Simulation summary

At the LDA level, Al2BP3 in P3m1 (+3% uniaxial strain along [0001]) shows a computed band gap Eg of 0.81 eV. At the HSE12+SOC level, Ca2 Ga3 Si1 Y6 in No. 107 shows a computed band gap Eg of 0.00 eV. At the HISS level, Cu1 Ga1 Pt2 in No. 123 shows a computed band gap Eg of 0.00 eV. At the PBEsol level, Br1 Cl1 H2 O2 Pb1 Sr1 in No. 8 shows a computed band gap Eg of 3.26 eV. In experiments on unstrained GeO2 (rutile, P42/mnm), the optical gap is 5.35 eV (direct-allowed transition). According to HSE06, alpha-PbO2-type GeO2 in Pbcn (+1.5% shear strain between [010] and [100]) has a computed band gap Eg of 4.02 eV. At the evGW0@r2SCAN level, ordered Sn₀.₅Si₀.₅O₂ in No. 65 shows a computed band gap Eg of 4.87 eV. Measurements on SnSSe (alloy, P-3m1) find a band gap of 1.59 eV (nanostructure, diffuse reflectance). According to LDA, Janus SnSSe in No. 156 (+3% strain applied along the [11-20] axis) has a computed band gap Eg of 0.30 eV. At the r2SCAN+D3(BJ)-ATM level, Au1 Se1 Sr1 Te2 Y1 in No. 63 shows a computed band gap Eg of 1.06 eV.